Simulation summary

At the GGA-PBE level, Fe3NiB4 (Pm) (+1.6% biaxial strain in the (010) plane) shows a density of states within about 0.2 eV of the Fermi energy of 0.578 states/eV per atom, a spin polarisation in the vicinity of the Fermi level of -52.75 %, a highest spin moment of any atom of 1.121 Bohr magnetons, a strain energy of 4.995 meV/atom and an average in-plane stress (tensile positive) of 6.561 GPa.
At the LDA level, MnAuC₂O₆ (R3̄) (at 20 GPa) shows a density of states within about 0.2 eV of the Fermi energy of 0.356 states/eV per atom, a spin polarisation in the vicinity of the Fermi level of -99.77 % and a highest spin moment of any atom of 1.641 Bohr magnetons.
According to GGA-PBE, CoFeLa₂Si₂ (P4̄m2) (-2.25% equibiaxial strain in (001), other strain components zero) (remark: doubtful: the average over energy may be far from the value at the Fermi level itself, and can even change the other way) has a density of states within about 0.2 eV of the Fermi energy of 0.467 states/eV per atom.
At the GGA-PBEsol level, Pb₂Pd (I4/mcm) (at 1 GPa) shows a density of states within about 0.2 eV of the Fermi energy of 0.484 states/eV per atom and a m.p. of 759.9 K. Experiment gives Pb2Pd (I4/mcm) at ambient pressure a melting point of 735 K.
At the GGA-PBE level, ReTiTe₄ (P6̄m2) (at 4 GPa) shows a density of states within about 0.2 eV of the Fermi energy of 0.786 states/eV per atom.
At the GFN1-xTB (tight binding) level, GeSi₂C₂ (R3m) (remark: doubtful: it relaxed to a cell whose proportions differ from the given one's by over 8%) shows a density of states within about 0.2 eV of the Fermi energy of 0.335 states/eV per atom.
According to MS2, Sn₂CuAu (P3̄m1) has a density of states within about 0.2 eV of the Fermi energy of 0.334 states/eV per atom and a ⟨v_F⟩ of 11.16 10⁵ m/s.
At the GGA-PBE level, MoAl (R-3m) shows a density of states within about 0.2 eV of the Fermi energy of 0.646 states/eV per atom and a ⟨v_F⟩ of 5.756 10⁵ m/s.